First-principles data

## AuCu3-type YPt$_{3}$
HSE06+D3 results
lattice parameter along the a axis: 4.020 angstrom
expt.: a = 4.075 Å (ordered Cu3Au type)

## manganese phosphorus trisulfide (MnPS$_{3}$) in C2/m, #12
vdW-DF3-opt2 results
lattice parameter along the a axis: 5.994 angstrom
lattice parameter b: 10.396 angstrom
c: 6.679 angstrom
lattice parameter β: 107.22 °
expt.: a = 6.078, b = 10.533, c = 6.789 Å (monoclinic layered, single crystal, single-crystal XRD, on the paper's own axes)

## CdI2-type manganese iodide
rVV10 results
heat of formation: -0.37 eV/atom
expt.: formation enthalpy = -59.3 kcal/mol, or -0.857 eV/atom (298 K)

## NiAs-type manganese arsenide
MS2 results
average volume per atom: 16.1 Å3/atom
expt.: MnAs (Pnma): volume = 16.73 Å³/atom (diffraction)